DFT results

crystal; functional; volume per atom [Å3/atom]; measured
L12 NbRh₃; DFT-PBEsol; 14.2; volume 14.43 Å³/atom (diffraction)